α-MoTe2, at 1 GPa by B3PW91 -> calculated E_gap 1.5 eV [measured: MoTe2 (2H, P63/mmc) at ambient pressure: band gap 0.88 eV (300 K, infrared measurement at ambient conditions)]
TiSnS4, 2D sheet by PW91 -> work function 6.5 eV
baddeleyite-type TiO2 [P21/c] by DFT-PBE -> average volume per atom 10 Å³ per atom [measured: volume 8.68 Å³/atom (diffraction)]
SnGeS2 [Pmn21], +5.4% shear strain between [001] and [100] by rev-vdW-DF2 -> harmonic average of the effective mass of holes over crystal directions 0.326 m0, E_strain 8.485 meV per atom, shear stress σ_s 2.199 GPa
cubic LaIn3 [Pm-3m] by DFT-PBEsol -> average volume per atom 26 Å³ per atom
AsNbSe4, sheet, on the lattice of AsNbS4 by DFT-PBEsol -> ⟨d_NN⟩ 2.508 Å, distance between the outermost atomic planes 3.475 Å, mean distance between the Se site and its first-shell neighbors 2.562 Å
monoclinic SnGeSSe3 [Pm] by HSEsol (remark: doubtful: the step to a band edge, which was taken from another method's bands, may not hold here) -> calculated E_gap 0.5 eV
MoCl3, 2D sheet by DFT-PBEsol (remark: not the ground state) -> largest atomic spin magnetic moment 0.789 μB
monoclinic HfO2, at 7.5 GPa by DFT-PBEsol -> lattice parameter along the a axis 4.984 Å, unit-cell parameter b 5.153 Å, c-axis lattice parameter 5.109 Å, crystal density 10.78 g/cc, ⟨d_NN⟩ 2.043 Å [measured: HfO2 (P21/c): a = 5.117, b = 5.175, c = 5.291 Å (on the paper's own axes); HfO2 (monoclinic, baddeleyite type, P21/c) at ambient pressure: density 10.108 g/cm³ (298 K, X-ray density)]
InAs, +2% biaxial strain in the (001) plane, other dimensions held by PBE+D3 -> E_strain 7.881 meV per atom, avg. in-plane stress (+ = tension) 2.079 GPa
trigonal MgZn2O3 [P3m1], P3m1 order with 17% unlike pairs by PBE+D3(BJ) (remark: doubtful: it includes the strain energy of another functional's geometry) -> ΔE relative to the P63mc configuration 1.969 meV per atom
pyrite-type ZnSe2 [Pa-3] by SCAN -> calculated E_gap 1.1 eV